Crystal & Symmetry & measured & Functional & Remark & Volume [Å³/atom] \\
\hline
rhombohedral CdGeO3 & R-3c & CdGeO3 (C2/c): volume = 12.98 Å³/atom (diffraction) & SevenNet-l3i5+D3(BJ) (machine-learned potential) & - & 11 \\
WMn2Si & Cmmm & - & DFT (PBEsol) & - & 12 \\
tetragonal Mg4LaIr2 & P4_2/mnm & - & DFT (r2SCAN) & - & 20 \\
tetragonal MgZnO2 & P4/nmm & - & r2SCAN+rVV10 & - & 9 \\
trigonal KGeO6I & P312 & - & MACE-MPA-0 (machine-learned potential) & - & 16 \\
Ta2RuNiSi2 & R3m & - & DFT (r2SCAN) & - & 16 \\
rhombohedral RhPd4 & R-3m & - & DFT (r2SCAN) & - & 15 \\
tetragonal Pd20Ag3Au & I4/mmm & - & DFT (r2SCAN) & - & 15 \\
monoclinic Rb2HOCl & P2_1/m & - & hybrid DFT (HSE06) & - & 25 \\
orthorhombic Pb2TiZrO6 & Pmm2 & - & DFT (PBEsol) & - & 14 \\
tetragonal LaRhNiSi2 & P4/nmm & - & DFT (r2SCAN) & - & 17 \\
Pd8Zn3P2 & Cmmm & - & DFT (r2SCAN) & - & 15 \\
monoclinic Pt2Au3Ag2 & C2/m & - & DFT (r2SCAN) & - & 17 \\
LaAuAl & Imm2 & - & DFT (PBEsol) & - & 23 \\
orthorhombic Ti4TaNbP2 & Amm2 & - & DFT (PBEsol) & - & 15 \\
orthorhombic Ta5Pd & Cmmm & - & MACE-MPA-0 (machine-learned potential) & - & 18 \\
monoclinic Cs2Sr4BiSbO10 & C2/m & - & DFT (r2SCAN) & - & 17 \\
tetragonal Ta4BP & I422 & - & PET-MAD-S 1.6 (machine-learned potential) & - & 14 \\
ZrCuGeAs & P4/nmm & - & DFT (PBEsol) & - & 16 \\
monoclinic IrPtCo6Ni2 & Pm & - & DFT (PBEsol) & - & 12 \\
monoclinic CsVCl6 & C2/m & - & vdW-DF-C09 & doubtful: it relaxed to a cell whose proportions differ from the given one's by over 8% & 26 \\
tetragonal Cu2Ag4ZnO8 & I4/mmm & - & MACE-MPA-0 (machine-learned potential) & - & 15 \\
orthorhombic Y2SSe2 & Immm & - & DFT (r2SCAN) & - & 28 \\
hexagonal CaPd3Al2 & P6/mmm & - & DFT (LDA) & - & 17 \\
Hf2N & Pnnm & - & SevenNet-0 (machine-learned potential) & - & 15 \\
monoclinic Sr2Pd3ZnAlGa3 & Cm & - & DFT (PBEsol) & - & 20 \\
trigonal MgBe2N2 & P-3m1 & volume = 7.70 Å³/atom (diffraction) & r2SCAN+D3(BJ)-ATM & - & 8 \\
Zr2FePtSbAs & Cc & - & hybrid DFT (HSE06) & - & 19 \\
tetragonal YbCu2Si2 & I4/mmm & - & DFT (PBEsol) & - & 15 \\
Ca3Hg2As4 & C2/m & - & PET-OMAD-S (machine-learned potential) & - & 23 \\
monoclinic Hg2Zn3S4Te & Cm & - & Stillinger-Weber (force field) & - & 24 \\
tetragonal BaAl2Po4 & I422 & - & DFT (r2SCAN) & - & 39 \\